DFT results

AgAl12 [R-3] / r2SCAN / calculated band gap E$_{g}$ 0.00 eV
triclinic Ag$_{12}$PbHg$_{6}$Ge$_{5}$S$_{24}$ [#1] / r²SCANh / calculated band gap E$_{g}$ 1.23 eV
orthorhombic CuInZrS$_{3}$ [#63] / HSE06 / calculated band gap E$_{g}$ 1.14 eV
monoclinic NdTaO$_{4}$ [#14] / HSE06 (remark: 4f levels left out) / calculated band gap E$_{g}$ 5.25 eV
monoclinic AgAuSc$_{2}$O$_{4}$ [#10] / HSE06 / calculated band gap E$_{g}$ 3.16 eV
CaGa2Se4 [C2/m] / G0W0 with spin-orbit coupling / calculated band gap E$_{g}$ 2.67 eV
trigonal Li$_{2}$SrSiO$_{4}$ [#152] / HSE06 / calculated band gap E$_{g}$ 6.48 eV
trigonal GdBi$_{4}$CrGe$_{6}$Te$_{15}$ [#143] / HSE06 / calculated band gap E$_{g}$ 0.80 eV
orthorhombic Mg$_{2}$CdSb$_{2}$ [#73] / r²SCANh / calculated band gap E$_{g}$ 1.19 eV
AgCuSb2S4 [P21/m] / HSE06 / calculated band gap E$_{g}$ 1.66 eV
α-quartz-type BeF$_{2}$ / HSE06 / calculated band gap E$_{g}$ 11.06 eV
triclinic In$_{2}$Ga$_{7}$AlAs$_{10}$ [#1], start: r²SCAN / GW (G0W0@r²SCAN) / calculated band gap E$_{g}$ 1.42 eV
Ba2TeS [R-3m] / HSE06 / calculated band gap E$_{g}$ 2.33 eV
orthorhombic BaSiN$_{2}$ [#64] / HSE06 / calculated band gap E$_{g}$ 4.12 eV; vs lab value: band gap 4.1 eV (powder, diffuse reflectance)
tetragonal Sr$_{2}$BeSb$_{2}$ [#132] / r²SCANh / calculated band gap E$_{g}$ 0.62 eV
KIn3Cr2V2Cl12 [C2] / HSE06 / calculated band gap E$_{g}$ 2.65 eV